* BaO2 in Fm-3m: optPBE-vdW V/N 20.2 Å3/atom [experimental value: BaO2 (I4/mmm): volume 16.52 Å³/atom (diffraction)]
* rhombohedral Mg₃In₂O₆ in #160: DD-r2SCANH theoretical Eg (direct) 4.464 eV
* tetragonal LiCuInAlTe₄ in #82, +3% uniaxial strain along [110]: HSEsol theoretical Eg (direct) 1.987 eV
* Zr3CN2 in Immm: PET-OMat-S (machine-learned potential) VRH shear modulus G 149.0 GPa, VRH-averaged elastic modulus E 368.5 GPa, Poisson's ratio (Voigt–Reuss–Hill average) 0.236, longitudinal sound velocity vl (polycrystalline) 7.867 km s⁻¹, isotropic aggregate VS 4.623 km s⁻¹, elastic-constant Debye temperature TD 658.2 K
* monoclinic ZrS₃ in #11, -2.4% biaxial strain in the (001) plane: PBEsol on HSE06 bands + spin-orbit coupling isotropically averaged electron mobility μe at 300 K 84.33 cm2/V·s, electron mobility μn (avg. in strained plane, T = 300 K) 106.8 cm2/V·s, μn (300 K, normal to strain plane) 39.34 cm2/V·s, hole mobility μh at 300 K (averaged over directions) 52.82 cm2/V·s, in-plane averaged hole mobility μh (strained plane, T = 300 K) 72.03 cm2/V·s, hole mobility μh normal to the plane of strain at 300 K 14.41 cm2/V·s [experimental value: ZrS3 (P21/m): electron mobility 10.3 cm²/(V s) (2.3e+16 carriers per cm³, 289 K, Hall mobility, Hall effect)]
* monoclinic Au₅Sn in #12: PBEsol frequency of the lowest Γ-point optical mode (negative values denote imaginary frequencies) 39.01 cm⁻¹
* triclinic BaAlGaO₄ in #1: PBEsol crystal density 4.647 g/cc, avg. NN distance rNN 1.899 Å, lattice parameter along the a axis 5.245 Å, lattice parameter b 5.286 Å, lattice constant c 8.852 Å, average bond length from Al to its 4 closest atoms 1.763 Å
* cubic BaPdTe in #216: r2SCAN0 V/N 30.2 Å3/atom
* SrPH in R3m: PBEsol V/N 19.9 Å3/atom
* B2 CoAl: r²SCAN bulk modulus K 200 GPa [experimental value: bulk modulus 162 GPa]
* rhombohedral Sr₂AuP in #166: r²SCAN crystal density 5.307 g/cc, avg. NN distance rNN 3.096 Å, lattice parameter along the a axis 4.518 Å, lattice constant c 21.41 Å, avg. NN distance at the P site (6 neighbors) 3.025 Å
* orthorhombic ordered Hf₀.₅Ti₁.₅Ge in #42: PET-OMat-S (machine-learned potential) formation energy -0.56 eV/atom
* BaZnGe in P63/mmc, +2.4% biaxial strain in the (0001) plane, other dimensions held: PBEsol average DOS within approximately ±0.2 eV of the Fermi level 0.238 states/eV per atom, strain-induced change in total energy 10.66 meV per atom, half-trace of the in-plane stress tensor (compression negative) 2.549 GPa
* orthorhombic W₂RuPt in #65: PBEsol intrinsic resistivity at 300 K 9.5 uOhm cm
* tetragonal Ba₃Sc₂Cu₂O₅Te₂ in #139: PBEsol (remark: doubtful) relative permittivity εr (electronic contribution, averaged over directions) 7.043, n_avg (long-wavelength limit, mean over directions) 2.654
* tetragonal TaPd₆Sn in #123: HISS average DOS within approximately ±0.2 eV of the Fermi level 0.345 states/eV per atom
* 1T-VSe₂: AM05+SOC net magnetization 0.21 μB per atom
* MgHgZnCdTe4 in Cm, -3% biaxial strain in the (010) plane: r2SCAN+D4+SOC V/N 31.8 Å3/atom
* P2O2Te in I4/mmm: r²SCAN (remark: without LO-TO splitting) maximum zone-center phonon frequency (no LO-TO splitting) 423 cm⁻¹
* trigonal AgIn₂SnBi in #156: r²SCAN V/N 27.6 Å3/atom
* hexagonal Zr₂S in #194: PBEsol (remark: without LO-TO splitting) maximum zone-center phonon frequency (no LO-TO splitting) 330 cm⁻¹
* Sr2SnI6 in C2/m, +3% biaxial strain in the (001) plane: r2SCAN+D3(BJ) lattice parameter along the a axis 20.04 Å, lattice parameter b 4.819 Å, lattice constant c 8.714 Å, crystal density 4.220 g/cc, avg. NN distance rNN 3.248 Å, shortest bond length from I to its first coordination sphere 3.200 Å
* tetragonal LaZr₂Ir₂ in #139, at 2 GPa: optB88-vdW average DOS within approximately ±0.2 eV of the Fermi level 0.750 states/eV per atom
* tetragonal Sr₃Sc₂Cu₂O₅Se₂ in #139: r2SCAN+D3(BJ) average electron effective mass 0.34 m0